{"compound": "Cs2Sr2PAs", "space_group": "P4mm", "method": "PBEsol+D3(BJ)", "theoretical minimum direct band gap [eV]": 1.390}
{"compound": "CsRbGeBr4", "space_group": "I4mm", "system": "+2% biaxial strain in the (110) plane, other dimensions held", "method": "HSE06", "theoretical minimum direct band gap [eV]": 1.807}
{"compound": "TiSiC2", "space_group": "Pmn21, no. 31", "method": "mBEEF", "theoretical minimum direct band gap [eV]": 1.529}
{"compound": "ordered ZnSi0.75Ge0.25N2", "space_group": "P1, no. 1", "system": "3 GPa", "method": "EV93", "theoretical minimum direct band gap [eV]": 3.538}
{"compound": "ordered Cd0.25Zn0.75S", "space_group": "Amm2, no. 38", "system": "+0.8% isotropic strain within the (001) plane", "method": "LAK", "theoretical minimum direct band gap [eV]": 2.634, "experiment": "Cd0.25Zn0.75S (alloy, P63mc): band gap = 3.2 eV (film, optical absorption)"}
{"compound": "potassium tantalum nitride KTaN2", "space_group": "I-42d, no. 122", "method": "PBEsol", "theoretical minimum direct band gap [eV]": 2.678, "experiment": "KTaN2 (Pbca): band gap = 2.5 eV (powder, diffuse reflectance)"}
{"compound": "ordered Cs0.75Rb1.25S", "space_group": "Pm, no. 6", "method": "HSE06", "theoretical minimum direct band gap [eV]": 2.927}
{"compound": "potassium arsenide K3As", "space_group": "P63/mmc, no. 194", "system": "at the lattice parameters of K3P", "method": "PBEsol", "theoretical minimum direct band gap [eV]": 0.329}
{"compound": "Sc3SbSe2Te4", "space_group": "R3m, no. 160", "method": "GW (G0W0 from HSE06)", "theoretical minimum direct band gap [eV]": 1.776}
{"compound": "Sr3SSe2", "space_group": "P-3m1, no. 164", "system": "+1% uniaxial strain parallel to [1-100]", "method": "HSE06", "theoretical minimum direct band gap [eV]": 3.716, "strain energy [meV atom⁻¹]": 0.626, "applied uniaxial stress (σ > 0 for tension) [GPa]": 0.679}
{"compound": "magnesium hafnium oxide Mg2HfO4", "space_group": "C2/m, no. 12", "method": "PBEsol", "theoretical minimum direct band gap [eV]": 3.797}
{"compound": "AlBN2", "space_group": "Pmc21, no. 26", "system": "-3.6% isotropic strain within the (100) plane", "method": "r2SCAN", "theoretical minimum direct band gap [eV]": 4.938}